* MoTaW2 (P4mm): PBE average volume per atom 16.4 Å^3/atom
* ZrNbSi<sub>2</sub> (R-3m): r²SCAN average volume per atom 18.2 Å^3/atom
* ordered AlAs<sub>0.5</sub>Sb<sub>0.5</sub> (P-4m2): PBEsol+SOC average volume per atom 26.0 Å^3/atom
* Heusler NbRu<sub>2</sub>Al: r²SCAN average volume per atom 14.7 Å^3/atom; vs experiment: volume 14.43 Å³/atom (diffraction)
* SnSi3 (R3m): PBEsol average volume per atom 23.3 Å^3/atom
* SrZn<sub>2</sub>Sb<sub>2</sub> (P-3m1): PBEsol average volume per atom 26.5 Å^3/atom; vs experiment: volume 27.06 Å³/atom (diffraction)
* hexagonal close-packed Mg: PBEsol average volume per atom 22.5 Å^3/atom; vs experiment: volume 23.79 Å³/atom (diffraction)
* 4H-ZnS, initial structure: P63mc: PW91 average volume per atom 20.5 Å^3/atom; vs experiment: volume 19.81 Å³/atom (4-layer polytype, diffraction)
* beta-Sn, +4.5% biaxial strain parallel to (001): GFN1-xTB (tight binding) average volume per atom 24.1 Å^3/atom; vs experiment: unstrained Sn (I41/amd): volume 27.05 Å³/atom (diffraction)
* calcite-type CdCO<sub>3</sub>, +1.5% [0001] uniaxial strain: PET-OMAD-S (machine-learned potential) average volume per atom 11.5 Å^3/atom; vs experiment: unstrained CdCO3 (R-3c): volume 11.39 Å³/atom (diffraction)
* TaNbC2 (P4/mmm): LDA average volume per atom 10.9 Å^3/atom
* Ga<sub>2</sub>AlNAs<sub>2</sub> (I-4m2), -1% biaxial strain parallel to (001): PBE average volume per atom 19.1 Å^3/atom
* α-AgGaO2 (R-3m): PET-OMAD-S (machine-learned potential) average volume per atom 11.9 Å^3/atom; vs experiment: AgGaO2 (Pna21): volume 13.59 Å³/atom (293 K, diffraction)
* TiSi<sub>2</sub> (I4/mmm): LDA average volume per atom 13.6 Å^3/atom; vs experiment: TiSi2 (Fddd): volume 14.14 Å³/atom (diffraction)
* HfSiC2 (R3m), +2% uniaxial strain along [0001]: r²SCAN average volume per atom 13.2 Å^3/atom
* NbMo<sub>2</sub> (I4/mmm): PET-OMAD-S (machine-learned potential) average volume per atom 16.0 Å^3/atom
* fluorite-type PtGa<sub>2</sub>: PBEsol average volume per atom 17.3 Å^3/atom; vs experiment: volume 17.21 Å³/atom (diffraction)
* infinite-layer CaCuO<sub>2</sub>, +2% biaxial strain parallel to (100): PBE+D3(BJ) average volume per atom 12.0 Å^3/atom
* zinc-blende GaAs (F-43m), at 6 GPa: r²SCAN average volume per atom 21.2 Å^3/atom; vs experiment: GaAs (F-43m) at ambient pressure: volume 22.59 Å³/atom (diffraction)
* KAgBr2 (P4/mmm): PBE average volume per atom 30.5 Å^3/atom
* InAuPdCu (P3m1): PBE average volume per atom 19.6 Å^3/atom
* antifluorite Rb2Se (Fm-3m), at 0.5 GPa: PBEsol average volume per atom 40.6 Å^3/atom; vs experiment: Rb2Se (Fm-3m) at ambient pressure: volume 42.97 Å³/atom (diffraction)
* NbCu (I41/amd): PET-MAD-S 1.6 (machine-learned potential) average volume per atom 15.1 Å^3/atom
* NaN<sub>3</sub> (R-3m): PBEsol average volume per atom 14.5 Å^3/atom
* Ge-I: PBE average volume per atom 24.2 Å^3/atom; vs experiment: volume 22.63 Å³/atom (298 K, diffraction)
* Zn2SeTe (P-4m2): r²SCAN+D4 average volume per atom 25.3 Å^3/atom
* Nb2TiC3 (P-3m1): vdW-DF2 average volume per atom 11.6 Å^3/atom
* face-centered cubic Zr: r²SCAN average volume per atom 23.3 Å^3/atom; vs experiment: Zr (Im-3m): volume 23.72 Å³/atom (diffraction)
* B3 BeS: r²SCAN+D3(BJ) average volume per atom 14.3 Å^3/atom
* MoSi2-type Ti2Pd (I4/mmm): revPBE average volume per atom 16.5 Å^3/atom; vs experiment: volume 16.00 Å³/atom (diffraction)
* alpha-NaFeO2-type KBiS<sub>2</sub>: LDA average volume per atom 26.0 Å^3/atom; vs experiment: volume 27.18 Å³/atom (293 K, diffraction)
* YRu<sub>2</sub>Si<sub>2</sub> (I4/mmm): PBEsol average volume per atom 16.3 Å^3/atom